Calculated properties

Experimentally, Cd0.5Zn0.5S0.5Se0.5 (wurtzite, P63mc) has a band gap of 2.45 eV (film, 300 K, optical transmission). With PBE0@PBE, we obtain for the (11-20) CdZnSSe surface in P3m1, No. 156 (film 6.2 angstroms in thickness) a theoretical minimum direct band gap of 3.676 eV.

Calculations on the (110) surface of LiAsSe2 in C2/m (16.3 Å film) with r²SCAN (remark: doubtful: it includes the strain energy of another functional's geometry) yield a surface energy of 0.1 J/m2.

Calculations on a neutral C vacancy (next to 3 Si and 1 Sn) in SnSi4C5 in I-4 (30-atom cell, from the pure elements) with LDA (remark: doubtful: it includes the strain energy of another functional's geometry) yield an E_f of 3.3 eV.

With r²SCAN, we obtain for the (11-20) Nb₄C₂PS surface in P-6m2, No. 187 (film 5.0 angstroms in thickness) a WF of 4.0 eV.